Simulation summary

Compound; Space group; Case; expt.; Functional; Remark; Result
ZrTiSi4; Amm2; -3.6% biaxial strain in the (100) plane, other dimensions held; -; LDA; -; "DOS near E_F (about ±0.2 eV) 0.217 states/eV per atom; energy difference ΔE with respect to the unstrained lattice 42.86 meV atom⁻¹; mean biaxial stress (tension positive) -13.73 GPa"
ZrSi2O6; C222; -; -; rigid-ion Morse (force field); -; atomic volume 17.7 A^3/atom
m-hafnia; -; -; Debye temperature = 484 K (polycrystal, from elastic constants, from sonic-resonance elastic moduli); GGA-PBE; -; "isotropic aggregate V_S 3.146 km/s; θ_D^el 460.7 K"
IrAgGa6; No. 187; 4 GPa; -; LDA; -; calculated band gap E_g 0.00 eV
Ga7As6Sb; No. 119; -; -; LDA; -; atomic volume 23.0 A^3/atom
KBiHf2O6; No. 25; +3% axial strain in the [100] direction; -; GGA-PBEsol; -; "a-axis length 4.190 angstrom; b lattice parameter 8.203 angstrom; c 4.113 angstrom; ρ_calc 8.235 g/cc; mean nearest-neighbour distance 2.146 angstrom; minimum distance from O to its nearest neighbors 1.988 angstrom"
InGa5P6; No. 146; -; -; PBEsol+D3; doubtful: it includes the strain energy of another functional's geometry; E_form -0.35 eV/atom
Ge2Sc2STe4; No. 8; -; -; GGA-PBEsol; -; atomic volume 26.7 A^3/atom
CaPbTi2O6; No. 99; -0.75% axial strain in the [110] direction; -; GGA-PBEsol; -; calculated band gap E_g 1.59 eV
ferroelectric sodium nitrite; -; -1% axial strain in the [010] direction; -; PBE+D3; -; CBM effective mass 2.93 m_e
MnFePd3Ni3; No. 10; -; -; MACE-MPA-0 (machine-learned potential); -; atomic volume 13.3 A^3/atom
AgCuPtSn; F-43m; -; -; LAK; -; "DOS near E_F (about ±0.2 eV) 0.289 states/eV per atom; avg. Fermi velocity v_F 11.33 10⁵ m/s"